With HSE06, we obtain for SrTiNb₂O₈ (C2/m, monoclinic) a computed electronic band gap of 4.48 eV.
Calculations on Ti₂AlC (R3m, rhombohedral) with r2SCAN yield a mean atomic volume of 13.9 A^3/atom.
With LDA, we obtain for ZrSnSSe₃ (P3m1, trigonal) (at p = 2 GPa) a softest optical mode frequency at q = 0 (negative if unstable) of 30.90 cm⁻¹.
With SG4, we obtain for Sc₃Ru₂Tl (P4/mmm, tetragonal) a bulk modulus K of 113 GPa.
Calculations on Te₂As₂S (R3̄m, rhombohedral) with rev-vdW-DF2 (remark: without LO-TO splitting) yield a highest optical phonon frequency at Γ of 223 cm⁻¹.
With r2SCAN+D3(BJ), we obtain for MgSnO₃ (Cmcm, orthorhombic) a formation energy per atom of -2.23 eV per atom.
With optPBE-vdW, we obtain for Ti₃N (Cmmm, orthorhombic) (remark: without LO-TO splitting) a highest optical phonon frequency at Γ of 665 cm⁻¹.
With PBEsol, we obtain for Mg₂PN₃ (Cmc2₁, orthorhombic) (uniaxial strain ε = -0.5% along [001]) a softest optical mode frequency at q = 0 (negative if unstable) of 231.8 cm⁻¹, a mean clamped-ion dielectric constant of 4.296 and a mean long-wavelength refractive index of 2.073.
Calculations on MoAg (Amm2, orthorhombic) with LAK yield a near-Fermi-level density of states (DOS, window half-width ≈ 0.2 eV) of 0.556 states/eV per atom.
Calculations on MgBi2O6 (C2/m) with AM05 yield a computed electronic band gap of 0.00 eV. In the lab, MgBi2O6 (P42/mnm) shows an optical gap of 1.8 eV (at an unstated temperature, on a degenerate n-type polycrystal).
With r2SCAN, we obtain for Cd₂HfSnO₆ (R3, rhombohedral) a highest Γ-point phonon frequency of the simulation cell of 748.2 cm⁻¹ and an energy of mixing ΔE_mix (reference states: CdSnO₃ and CdHfO₃, both in space group R3c) of -4.411 meV/atom.
Calculations on Mo₂S₂SeTe (P3m1, trigonal) with LDA yield a mean atomic volume of 19.1 A^3/atom.
With SevenNet-0 (machine-learned potential), we obtain for Li₂BiSbTe₄ (P2/m, monoclinic) a softest optical mode frequency at q = 0 (negative if unstable) of 38.08 cm⁻¹.
Calculations on Cd₄Hg₂S₃TeSe₂ (Cm, monoclinic) with HISS yield a computed smallest direct gap of 1.064 eV.
Calculations on TaNbW₈Mo₂ (P1̄, triclinic) with r2SCAN yield a density ρ of 16.60 g/cm^3, an average nearest-neighbor distance of 2.745 Å, a lattice parameter a of 5.280 Å, a b lattice parameter of 5.283 Å, a c-axis lattice parameter of 7.117 Å and a mean Nb–neighbor distance (8 nearest neighbors) of 2.765 Å.
With PBEsol, we obtain for Na₂ScInBr₆ (R3, rhombohedral) a CBM effective mass of 1.61 m₀.
With DD-r2SCANH+SOC, we obtain for Rb₂Li₂TeSe (Imma, orthorhombic) (uniaxial strain ε = +1% along [001]) a computed electronic band gap of 3.84 eV.
With LDA, we obtain for HfSe₂IBr (C2, monoclinic) a CBM effective mass of 0.64 m₀.
Calculations on ordered Ga₀.₂Al₀.₈P (I4̄, tetragonal) with r2SCAN yield a softest optical mode frequency at q = 0 (negative if unstable) of 144.2 cm⁻¹, a mean phonon thermal conductivity κ_ph at a temperature of 300 K of 44.13 W/(m K), a lattice thermal conductivity perpendicular to the c axis at room temperature of 44.48 W/(m K), a lattice thermal conductivity κ_L along c at room temperature of 43.43 W/(m K) and a lattice thermal conductivity (κ_xx + κ_yy + κ_zz)/3 at room temperature with one isotope per element of 45.14 W/(m K).
Calculations on TaRhCoZn (I4̄m2, tetragonal) (at p = 20 GPa) with r2SCAN yield a lattice parameter a of 3.908 Å, a c-axis lattice parameter of 6.610 Å, a density ρ of 13.43 g/cm^3, an average nearest-neighbor distance of 2.559 Å, a distance from rhodium to the closest atom in its first coordination shell of 2.559 Å and a longest Rh–neighbour distance in the first coordination sphere of 2.763 Å.
Calculations on YbIn₂Sb₂ (P3̄m1, trigonal) (in the unit cell of YbCd₂Sb₂) with PBEsol+SOC yield a near-Fermi-level density of states (DOS, window half-width ≈ 0.2 eV) of 0.464 states/eV per atom.
Calculations on SrLaPt₂P₂ (P3̄m1, trigonal) with HSE06 yield a near-Fermi-level density of states (DOS, window half-width ≈ 0.2 eV) of 0.159 states/eV per atom.
Calculations on Zn₇S₆Se (R3m, rhombohedral) with PBEsol yield a CBM effective mass of 0.16 m₀.
Calculations on Al4SiO8 (C2/m) with PBEsol yield a computed electronic band gap of 4.58 eV. In experiments on Al4SiO8 (mullite, Pbam), the band gap is 7.7 eV (single crystal, 2:1-mullite).
Calculations on AuAgCu (I4mm) with EAM (force field) yield a softest optical mode frequency at q = 0 (negative if unstable) of 89.44 cm⁻¹.
With PBEsol, we obtain for Au3In (Pm-3m) (on the lattice of Pd3In) a computed electronic band gap of 0.00 eV.
With BEEF-vdW, we obtain for Zr₂Si₃C₅ (I4̄m2, tetragonal) a mean atomic volume of 12.7 A^3/atom.
Calculations on MgLuAlO4 (Imma) (-1% uniaxial strain along [010]) with PBEsol yield a mean atomic volume of 11.4 A^3/atom.
With HSE06, we obtain for VFe4AlSi2 (R-3m) (-2.25% biaxial strain in the (10-10) plane, other dimensions held) a softest optical mode frequency at q = 0 (negative if unstable) of 238.3 cm⁻¹.
With r2SCAN, we obtain for NbTiC₂ (Pmmn, orthorhombic) a density ρ of 6.386 g/cm^3, an average nearest-neighbor distance of 2.185 Å, a lattice parameter a of 3.119 Å, a b lattice parameter of 4.414 Å, a c-axis lattice parameter of 6.227 Å and an average of the 6 shortest interatomic distances from the Nb site of 2.219 Å.
Calculations on Ge₃SeS₅ (P3m1, trigonal) (in the unit cell of Pt₃SeS₅) with PBEsol yield a near-Fermi-level density of states (DOS, window half-width ≈ 0.2 eV) of 0.140 states/eV per atom.
With PET-OMat-S (machine-learned potential), we obtain for Al₃P₂As (I4̄m2, tetragonal) (remark: without LO-TO splitting) a highest optical phonon frequency at Γ of 432 cm⁻¹.